DFT results

Mo3WO12 [P1], -1.5% biaxial strain in the (001) plane by PET-OMAD-S (machine-learned potential) => volume per atom 13.2 A^3/atom
C15 Al2Ca [Fd-3m, cubic] by MS-PBEl => volume per atom 21.8 A^3/atom; vs lab value: volume 21.49 Å³/atom (diffraction)
AlGa3P3Sb [P3m1, trigonal] by PET-MAD-S 1.6 (machine-learned potential) => modulus of rigidity (Hill average) 41.51 GPa, Hill-averaged Young's modulus 104.1 GPa, single-crystal elastic constant C11 126.2 GPa, single-crystal elastic constant C12 47.00 GPa, single-crystal elastic constant C13 32.15 GPa, single-crystal elastic constant C33 160.4 GPa
CuSSbSi [R3m, rhombohedral] by DFT-r2SCAN => me* 0.23 mₑ
CsGaSe2 [C2] by HSE06+BSE => ground-state direct-exciton binding energy 1.098 eV
AlMo4Ru3 [P4/mmm, tetragonal] by DFT-r2SCAN => volume per atom 14.7 A^3/atom
MgCd2ZnTe4 [Amm2] by DFT-PBEsol => lowest zone-center optical phonon frequency (negative if imaginary) 29.00 cm⁻¹
SrZn2P2 [I4/mmm] by DFT-r2SCAN => volume per atom 20.0 A^3/atom
N2SeTeZr4 [P-6m2, hexagonal] by DFT-PBEsol (remark: without LO-TO splitting) => top zone-centre optical mode 509 cm⁻¹
Ag2O5Sc2Se2Sr3 [I4/mmm, tetragonal] by r2SCAN+D3(BJ) => volume per atom 16.8 A^3/atom
CdHg4Se2Te3 [R3m] by DFT-PBEsol => lowest zone-center optical phonon frequency (negative if imaginary) 16.05 cm⁻¹
BaBr4I4Sr3 [Pm, monoclinic] by DFT-PBEsol => ΔHf -2.16 eV per atom